First-principles data

r2SCAN meta-GGA gives MnRu2Li [Fm-3m] (remark: not the ground state; doubtful) an elastic constant C12 of 147.6 GPa, an elastic constant C44 of 77.06 GPa, a largest spin moment on one atom of 3.088 μB, a Poisson's ratio (Hill average) of 0.413, a longitudinal speed of sound in a polycrystal of 4.658 km/s and a transverse speed of sound in a polycrystal of 1.791 km/s. r2SCAN meta-GGA gives PuTl3 [Pm-3m] a density of states within about 0.4 eV of the Fermi level of 1.541 states/eV per atom and a largest spin moment on one atom of 5.615 μB. SevenNet-l3i5 (machine-learned potential) gives monoclinic Cd4HfGeO8 [C2/m, no. 12] a shear modulus (Hill average) of 38.53 GPa, a Young's modulus (Hill average) of 104.7 GPa, a Poisson's ratio (Hill average) of 0.359, a longitudinal speed of sound in a polycrystal of 4.994 km/s, a transverse speed of sound in a polycrystal of 2.341 km/s and an elastic Debye temperature of 325.7 K. PET-OMAD-S (machine-learned potential) predicts that tetragonal Au3AgIn3Sb2 [I-4m2, no. 119] ((110) plane strained biaxially by -3%) has a volume of 23.1 Å³/atom. r2SCAN meta-GGA predicts that γ-lithium orthophosphate ((010) plane strained biaxially by +3%) has a lattice constant a of 10.76 Å, a lattice constant b of 5.948 Å, a lattice constant c of 5.053 Å, a density of 2.379 g/cm³, a mean distance to the nearest neighbour of 1.698 Å and a shortest distance from O to its first shell of neighbours of 1.545 Å. In the lab, Li3PO4 (Pnma) shows a = 10.53, b = 6.12, c = 4.93 Å (diffraction, on the paper's own axes). In the lab, unstrained Li3PO4 (orthorhombic (S1_2), Pnma) shows a density of 2.45 g/cm³. PET-OMAD-S (machine-learned potential) gives rhombohedral Ta2V3W [R-3m, no. 166] a shear modulus (Hill average) of 62.73 GPa, a Young's modulus (Hill average) of 170.4 GPa, an elastic constant C11 of 273.5 GPa, an elastic constant C12 of 162.3 GPa, an elastic constant C13 of 158.5 GPa and an elastic constant C33 of 294.2 GPa. HSE06 hybrid DFT predicts that Sn4Si3Ge [P3m1] has a calculated band gap of 0.77 eV. DFT (PBEsol) predicts that tetragonal AlGeTaO6 [P42nm, no. 102] (+1% strain applied along the [001] axis) has a hole mass (harmonic mean over directions) of 1.597 m_e, an energy relative to the unstrained cell of 1.181 meV/atom and a uniaxial stress, positive in tension of 3.963 GPa. HSE06 hybrid DFT gives hexagonal LaCo4B [P6/mmm, no. 191] (without spin polarization) (remark: doubtful: it includes the strain energy of another functional's geometry) an energy relative to the ferromagnetic start of 545.6 meV per Co atom. PBEsol+DMFT gives trigonal VWMoSe6 [P3m1, no. 156] (using the NbWMoSe6 cell parameters) a largest lasting moment of a d shell in the paramagnet of 0.611 μB, a largest instantaneous moment of a d shell of 1.876 μB and a mass enhancement of the quasiparticles of 1.601. HSE12s predicts that RaMnWO6 [P312] (at 6 GPa) has a calculated band gap of 3.59 eV. r2SCAN meta-GGA predicts that orthorhombic In8As3Sb5 [C222, no. 21] (-0.8% strain applied along the [100] axis) (remark: doubtful) has an energy relative to the unstrained cell of 0.431 meV/atom.